Task: estimate the LDA result for SnMo$_3$SeTe$_7$ [P3m1].
Answer: density of states within about 0.4 eV of the Fermi level 0.270 states/eV per atom

Task: estimate the GGA-PBE result for Co$_2$PdSi$_6$ [P$\bar{3}$m1].
Answer: density of states within about 0.2 eV of the Fermi level 0.250 states/eV per atom

Q: What does LAK give for BaMn2As2 [I4/mmm] (+1% biaxial strain in the (001) plane)?
A: The largest spin moment on one atom is 3.846 μB.
Measurements on unstrained BaMn2As2 (ThCr2Si2 type, I4/mmm) find an ordered moment of 3.9 μB (for Mn).

Q: What does PBE+D3(BJ) give for Sn3ZnO4 [Pmm2] (-1.5% biaxial strain in the (001) plane)?
A: The lowest optical phonon at the zone centre (negative if imaginary) is 61.88 cm⁻¹, the mean electronic relative permittivity is 7.725 and the long-wavelength refractive index (mean over directions) is 2.779.

Q: What does GGA-PBEsol give for Ni3Cu3InBi [Pm] (+0.5% biaxial strain in the (001) plane)?
A: The lattice constant a is 4.921 Å, the lattice constant b is 4.242 Å, the lattice constant c is 5.260 Å, the density is 10.44 g/cm³, the mean distance to the nearest neighbour is 2.548 Å and the shortest distance from In to its first shell of neighbours is 2.624 Å.

Q: What does LDA give for a two-dimensional crystal of ReSeTe?
A: The density of states within about 0.2 eV of the Fermi level is 0.295 states/eV per atom.

Q: What does GLLB-SC give for VAsO$_5$ [P$\bar{1}$] ((001) in-plane biaxial strain of +1%)?
A: The theoretical band gap is 2.9 eV.

Task: estimate the GGA-PBEsol result for CoNiAl2 [P2/m] (-1.5% biaxial strain in the (010) plane).
Answer: volume 12 Å³/atom

Q: What does GGA-PBE give for ordered In$_{0.75}$Al$_{0.25}$P [Amm2]?
A: The volume is 25 Å³/atom.

Q: What does PET-MAD-S 1.6 (machine-learned potential) give for Pt2CuAl [I-4m2]?
A: The shear modulus (Hill average) is 47.17 GPa, the Young's modulus (Hill average) is 130.6 GPa, the elastic constant C11 is 230.6 GPa, the elastic constant C12 is 184.6 GPa, the elastic constant C13 is 151.8 GPa and the elastic constant C33 is 261.2 GPa.

Task: estimate the GGA-PBE result for fluorite-type BaCl$_2$.
Answer: volume 34 Å³/atom
In the lab, BaCl2 (Fm-3m) shows a volume of 32.95 Å³/atom (diffraction).

Q: What does PET-OMat-S (machine-learned potential) give for Au3AgIn [P3m1] (+2% biaxial strain in the (0001) plane, other dimensions held)?
A: The energy relative to the unstrained cell is 9.556 meV/atom and the mean in-plane stress, positive in tension is 3.461 GPa.

Q: What does LDA give for Cu$_3$Ni [I4/mmm]?
A: The density of states within about 0.2 eV of the Fermi level is 0.458 states/eV per atom and the mean Fermi velocity is 5.580 10⁵ m/s.

Q: What does r2SCAN+rVV10 give for tetragonal LaOBiS$_2$ (-0.75% [110] uniaxial strain)?
A: The energy relative to the unstrained cell is 0.614 meV/atom and the uniaxial stress, positive in tension is -1.161 GPa.

Task: estimate the GGA-PBE result for B2 RuAl [Pm-3m] (remark: without LO-TO splitting).
Answer: highest zone-center phonon 314 cm-1

Task: estimate the GGA-PBE result for MgHfB$_4$ [Pmmm].
Answer: density of states within about 0.2 eV of the Fermi level 0.222 states/eV per atom

Task: estimate the MACE-MPA-0 (machine-learned potential) result for TlGaSeTe [Fmmm].
Answer: volume 31 Å³/atom

Task: estimate the GGA-PBE result for WO3 [P-421m].
Answer: volume 14 Å³/atom
Measurements on WO3 (P21/c) find a volume of 13.22 Å³/atom (diffraction).

Q: What does GGA-PBE give for HgIn2Se4 [I-4] (+0.75% biaxial strain in the (001) plane) (remark: without LO-TO splitting)?
A: The highest zone-center phonon is 199 cm-1.

Task: estimate the PBE+U result for ilmenite-type MnSnO3 [R-3] (+2.25% shear strain between [11-20] and [0001]) (remark: not the ground state).
Answer: magnetic moment 1.0 μB/atom

Task: estimate the CHGNet 0.3.0 (machine-learned potential) result for B2 LaHg ((001) in-plane biaxial strain of +3%).
Answer: lowest optical phonon at the zone centre (negative if imaginary) 55.57 cm⁻¹

Task: estimate the GGA-PBE result for Bi$_2$CdS$_4$ [I$\bar{4}$2d] (at a pressure of 2 GPa).
Answer: change in volume -4.405 %

Task: estimate the CHGNet 0.3.0 (machine-learned potential) result for Ga [Cmce] (remark: doubtful: it relaxed to a cell whose proportions differ from the given one's by over 8%).
Answer: volume 21 Å³/atom
When it is measured, the volume is 19.59 Å³/atom (diffraction).

Task: estimate the PET-MAD-S 1.6 (machine-learned potential) result for Nb$_3$CN$_2$ [P$\bar{3}$m1] ((0001) in-plane biaxial strain of -2.4%).
Answer: energy relative to the unstrained cell 9.918 meV/atom and mean in-plane stress, positive in tension -5.996 GPa